Computed values

We ran GFN1-xTB (tight binding) on ordered W0.5Mo0.5S1.75Se0.25 in Pm, no. 6 (uniaxial strain ∥ [010]: -3%) and found that its volume is 17.2 Å³ per atom.
When B3PSb2 in P3m1 (+2% biaxial strain in the (0001) plane, other dimensions held) is calculated with HSE06+D3(BJ), the computed smallest direct gap is 1.371 eV.
When Si in Pm-3m is calculated with PET-OMAD-S (machine-learned potential), the volume is 15.8 Å³ per atom. When Si (Fd-3m) is measured, the volume is 20.02 Å³/atom (diffraction).
When rock-salt ScBi in Fm-3m is calculated with PBE, the volume is 27.4 Å³ per atom.
When zinc telluride in F-43m, no. 216 is calculated with LDA (remark: without LO-TO splitting), the top optical phonon is 193 cm⁻¹. As measured, it has a highest zone-centre phonon of 176.8 cm⁻¹ (inelastic neutron scattering at room temperature).
We ran r2SCAN on ilmenite-type magnesium metastannate in R-3, no. 148 and found that its computed smallest direct gap is 3.703 eV.
We ran PBEsol on CoRh in P4/mmm, no. 123 (under 12 GPa pressure) and found that its net moment is 0.88 μB per atom.
We ran LDA on NaCuSn in P63/mmc and found that its density of states within about 0.2 eV of the Fermi level is 0.375 states/eV per atom.
We ran PBEsol on TiNbO4 in Cmmm, no. 65 and found that its lattice constant a is 6.623 Å, its lattice constant b is 6.760 Å, its lattice constant c is 2.954 Å, its density is 5.142 g/cm³, its mean distance to the nearest neighbour is 1.982 Å and its shortest distance from Ti to its first shell of neighbours is 1.968 Å.
When RuNb3O8 in R-3, no. 148 is calculated with vdW-DF2, the energy of formation is -2.47 eV per atom.
When CdZn3S3Se in P3m1 (+1.5% biaxial strain in the (0001) plane) is calculated with PBE0@PBE, the computed band gap is 3.20 eV.
We ran PBE on SiO2 in I41/amd and found that its volume is 8.8 Å³ per atom. In the lab, SiO2 (P3121) shows a volume of 12.58 Å³/atom (diffraction).
When 2H-tantalum disulphide is calculated with PBE+D3(BJ), the lattice constant a is 3.300 Å, the lattice constant c is 11.73 Å, the density is 7.353 g/cm³ and the mean distance to the nearest neighbour is 2.467 Å. When TaS2 (P63/mmc) is measured, a = 3.31, c = 12.07 Å (2H) and the density is 6.93 g/cm³ (2s, x-ray).
When ordered MgGe0.5Sn0.5O3 in Cc, no. 9 is calculated with PBE, the volume is 13.2 Å³ per atom.
When ordered In0.5Ga0.25Al0.25N in P3m1, no. 156 (-1.6% (0001) biaxial strain) is calculated with LDA, the computed smallest direct gap is 0.545 eV.
When Li4Na2HgPb in P4/mmm, no. 123 (+0.8% (001) biaxial strain) is calculated with PBE+D3(BJ)+SOC, the density of states within about 0.2 eV of the Fermi level is 0.405 states/eV per atom.
We ran PET-MAD-S 1.6 (machine-learned potential) on ordered Sb0.5P1.5Al in P3m1, no. 156 and found that its lowest optical phonon at the zone centre (negative if imaginary) is 46.85 cm⁻¹.
We ran HSE06 on NiAs-type chromium monoselenide in P63/mmc, no. 194 (remark: not the ground state) and found that its largest spin moment on one atom is 3.946 μB. In the lab, CrSe (P63/mmc) shows an ordered moment of 2.9 μB (powder, for Cr, in the basal plane, neutron diffraction).
We ran PBEsol on ordered Ga1.5Al0.5NSb in Cm, no. 8 and found that its energy of formation is -0.05 eV per atom.
We ran PBEsol on Rb2Pd3Se4 in Fddd (-1.5% biaxial strain in the (001) plane) and found that its lattice constant a is 6.253 Å, its lattice constant b is 10.91 Å, its lattice constant c is 27.35 Å, its density is 5.737 g/cm³, its mean distance to the nearest neighbour is 2.709 Å and its shortest distance from Se to its first shell of neighbours is 2.449 Å. As measured, Rb2Pd3Se4 (Fddd) has a = 6.353, b = 11.076, c = 27.092 Å (powder X-ray diffraction, on the paper's own axes).
When BiMnSnO5 in C2/m, no. 12 is calculated with PBE+U, the lattice constant a is 13.36 Å, the lattice constant b is 5.497 Å, the lattice constant c is 7.227 Å and the β of the conventional cell is 112.5 °.
When CdHgBe3Se5 in Imm2, no. 44 (uniaxial strain ∥ [100]: +1.2%) is calculated with MACE-MPA-0+D3(BJ) (machine-learned potential), the volume is 21.2 Å³ per atom.
We ran PBE+D3(BJ) on 1T-titanium(IV) selenide in P-3m1, no. 164 (+3% (0001) biaxial strain) and found that its density of states within about 0.2 eV of the Fermi level is 0.298 states/eV per atom, its mean Fermi velocity is 3.477 10⁵ m/s, its energy relative to the unstrained cell is 14.46 meV/atom and its mean in-plane stress, positive in tension is 3.799 GPa.
We ran PBE on ZrTi2Si2Ge in Cmmm, no. 65 and found that its lattice constant a is 3.760 Å, its lattice constant b is 4.585 Å, its lattice constant c is 11.39 Å, its density is 5.340 g/cm³, its mean distance to the nearest neighbour is 2.627 Å and its shortest distance from Zr to its first shell of neighbours is 2.760 Å.
We ran PBE on Li2MoF6 in P42/mnm and found that its largest spin moment on one atom is 1.075 μB.
We ran PBE on ordered TiS0.2SeTe0.8 in P3m1, no. 156 (remark: doubtful: it includes the strain energy of another functional's geometry) and found that its energy of formation is -0.98 eV per atom.
When Ir2GeSi2 in I4/mmm, no. 139 is calculated with r2SCAN, the density of states within about 0.2 eV of the Fermi level is 0.351 states/eV per atom.
When ordered ZnS0.5Se0.5 in P3m1, no. 156 is calculated with PBEsol, the energy of formation is -0.73 eV per atom.
We ran PBEsol on RuFe2Pd in P4/mmm, no. 123 (under 2 GPa pressure) (remark: doubtful) and found that its change in volume is -1.012 %.
When ordered TiSi0.75Ge0.25 in Cmmm, no. 65 is calculated with LAK (remark: doubtful: it includes the strain energy of another functional's geometry), the energy of formation is -0.38 eV per atom.
We ran PET-OMat-S (machine-learned potential) on BaPdF4 in I4/mcm, no. 140 (-0.75% (110) biaxial strain) and found that its energy relative to the unstrained cell is 0.506 meV/atom and its mean in-plane stress, positive in tension is -0.599 GPa.
We ran PBE on ordered Hf0.6Zr0.4N in R-3m, no. 166 (+2% (0001) biaxial strain) and found that its volume is 12.2 Å³ per atom.